Calculated properties

Calculations on 2H-SnS2 in P-3m1 with r2SCAN+rVV10 and r2SCAN yield a phonon frequency ω of the mode with the highest Raman intensity of 318 1/cm, a percentage of the total Raman spectral area in the strongest line of 99, a Raman efficiency of the strongest peak of 6300 ×10⁻⁹ per cm per sr, a sum of the scattering efficiencies of all Raman lines of 6400 ×10⁻⁹ per cm per sr and an average high-frequency dielectric constant ε_∞ of 6.72. When SnS2 (P-3m1) is measured, the electronic permittivity is 7.6 (in the basal plane). Calculations on ordered MgTe0.5S0.5 in I-42d with r2SCAN+rVV10 and r2SCAN yield a phonon frequency ω of the mode with the highest Raman intensity of 278 1/cm, a percentage of the total Raman spectral area in the strongest line of 67, a Raman efficiency of the strongest peak of 240 ×10⁻⁹ per cm per sr, a sum of the scattering efficiencies of all Raman lines of 360 ×10⁻⁹ per cm per sr and an average high-frequency dielectric constant ε_∞ of 4.52. With r2SCAN, we obtain for Li2 O4 U1 in Pnma a phonon frequency ω of the mode with the highest Raman intensity of 701 1/cm, a percentage of the total Raman spectral area in the strongest line of 52, a Raman efficiency of the strongest peak of 670 ×10⁻⁹ per cm per sr, a sum of the scattering efficiencies of all Raman lines of 1300 ×10⁻⁹ per cm per sr and an average high-frequency dielectric constant ε_∞ of 4.25. With r2SCAN, we obtain for Ba3ZnSb2O9 in P63/mmc a phonon frequency ω of the mode with the highest Raman intensity of 754 1/cm, a percentage of the total Raman spectral area in the strongest line of 54, a Raman efficiency of the strongest peak of 370 ×10⁻⁹ per cm per sr, a sum of the scattering efficiencies of all Raman lines of 690 ×10⁻⁹ per cm per sr and an average high-frequency dielectric constant ε_∞ of 3.96. With r2SCAN+rVV10 and r2SCAN, we obtain for As1 Ca1 Mg1 P1 Sr1 in Cmc21 a phonon frequency ω of the mode with the highest Raman intensity of 185 1/cm, a percentage of the total Raman spectral area in the strongest line of 30, a Raman efficiency of the strongest peak of 470 ×10⁻⁹ per cm per sr, a sum of the scattering efficiencies of all Raman lines of 1600 ×10⁻⁹ per cm per sr and an average high-frequency dielectric constant ε_∞ of 7.34. With r2SCAN, we obtain for GaAlP2 in I-42d a phonon frequency ω of the mode with the highest Raman intensity of 352 1/cm, a percentage of the total Raman spectral area in the strongest line of 26, a Raman efficiency of the strongest peak of 170 ×10⁻⁹ per cm per sr, a sum of the scattering efficiencies of all Raman lines of 650 ×10⁻⁹ per cm per sr and an average high-frequency dielectric constant ε_∞ of 8.29. Calculations on KSn4(PO4)3 in R3c with r2SCAN yield a phonon frequency ω of the mode with the highest Raman intensity of 124 1/cm, a percentage of the total Raman spectral area in the strongest line of 18, a Raman efficiency of the strongest peak of 110 ×10⁻⁹ per cm per sr, a sum of the scattering efficiencies of all Raman lines of 620 ×10⁻⁹ per cm per sr and an average high-frequency dielectric constant ε_∞ of 3.28. With r2SCAN, we obtain for pyrochlore Y2Zr2O7 a phonon frequency ω of the mode with the highest Raman intensity of 302 1/cm, a percentage of the total Raman spectral area in the strongest line of 55, a Raman efficiency of the strongest peak of 250 ×10⁻⁹ per cm per sr, a sum of the scattering efficiencies of all Raman lines of 450 ×10⁻⁹ per cm per sr and an average high-frequency dielectric constant ε_∞ of 4.37.